PBEsol predicts that AuCu3-type GdSn3 (remark: not the ground state) has a volume of 25.1 Å³ per atom. When GdSn3 (Pm-3m) is measured, the volume is 25.46 Å³/atom (diffraction).

LDA gives InGaB2As4 in Cm a volume of 18.3 Å³ per atom.

PET-OMat-S (machine-learned potential) predicts that TaN in P6_3mc has a volume of 13.2 Å³ per atom. Measurements on TaN (P6/mmm) find a volume of 11.31 Å³/atom (diffraction).

MACE-MPA-0 (machine-learned potential) gives HfV3C3Si in R3m a volume of 11.3 Å³ per atom.